Calculated properties

## HfSiC2 (space group R3m), pressurized to 3 GPa
PBE results
remark: without LO-TO splitting
highest Γ-point phonon frequency: 783 cm^-1

## KRbAu2 (space group Fm-3m), -2.4% biaxial strain in the (001) plane
PBEsol+D3 results
remark: without LO-TO splitting
highest Γ-point phonon frequency: 125 cm^-1

## Ta4NbCr3C4 (space group Pm)
PBEsol results
D(E) averaged from about 0.4 eV below to about 0.4 eV above EF: 0.550 states/eV per atom

## Zn2SSe (space group R3m)
optB86b-vdW+U results
me*: 0.16 m_0

## CuS2 (space group Pa-3), -3% uniaxial strain along [111], other dimensions held
r²SCAN results
theoretical band-gap energy: 0.00 eV
experiment: unstrained CuS2 (pyrite, Pa-3): band gap 0 eV (a metal, no gap)

## ZrWN2 (space group P-6), (0001) plane strained biaxially by -2%
SCAN results
D(E) averaged from about 0.4 eV below to about 0.4 eV above EF: 0.152 states/eV per atom

## Ba2ZrNbO6 (space group Fm-3m)
SevenNet-l3i5 (machine-learned potential) results
bulk modulus K: 155 GPa

## rocksalt tantalum carbide (space group Fm-3m), -3% [111] uniaxial strain
PBEsol results
D(E) averaged from about 0.2 eV below to about 0.2 eV above EF: 0.305 states/eV per atom
average Fermi velocity: 9.587 10⁵ m/s
E_strain: 13.64 meV atom⁻¹
uniaxial stress σ (positive in tension): -13.62 GPa

## Ga2InB3N6 (space group P3m1)
HSE06 results
theoretical band-gap energy: 1.53 eV

## yttrium fluoride (YF3) (space group Pnma), (001) plane strained biaxially by +1.5%
PBE results
atomic volume: 12.9 Å3/atom
experiment: unstrained YF3 (Pnma): volume 11.96 Å³/atom (diffraction)

## hcp V (space group P63/mmc)
PBEsol results
ρ: 6.350 g cm⁻³
⟨dNN⟩: 2.577 angstrom
lattice parameter a: 2.577 angstrom
unit-cell edge length c: 4.634 angstrom
mean bond length between the V site and its 12 nearest neighbours: 2.665 angstrom
experiment: V (bcc, Im-3m): density 6.11 g/cm³

## lanthanum yttrium oxide (LaYO3) (space group P3m1), pressurized to 10 GPa
PBE results
me*: 1.02 m_0

## delafossite ScCuO2 (space group R-3m), pressurized to 3 GPa
r2SCANh results
theoretical minimum direct energy gap: 3.311 eV
experiment: ScCuO2 (3-layer polytype, R-3m) at ambient pressure: optical gap 3.88 eV (powder, UV-vis absorption spectra)

## ScAlAs2 (space group P4/mmm)
PBEsol results
lattice parameter a: 3.763 angstrom
unit-cell edge length c: 5.453 angstrom
ρ: 4.769 g cm⁻³
⟨dNN⟩: 2.661 angstrom

## zirconium ditelluride (ZrTe2), sheet, keeping the TiTe2 lattice
MACE-MPA-0 (machine-learned potential) results
remark: without LO-TO splitting
highest Γ-point phonon frequency: 219 cm^-1

## MnFe2Pt (space group P3m1), keeping the MnFe2Co lattice
LDA results
remark: doubtful
D(E) averaged from about 0.2 eV below to about 0.2 eV above EF: 0.990 states/eV per atom
average Fermi velocity: 3.538 10⁵ m/s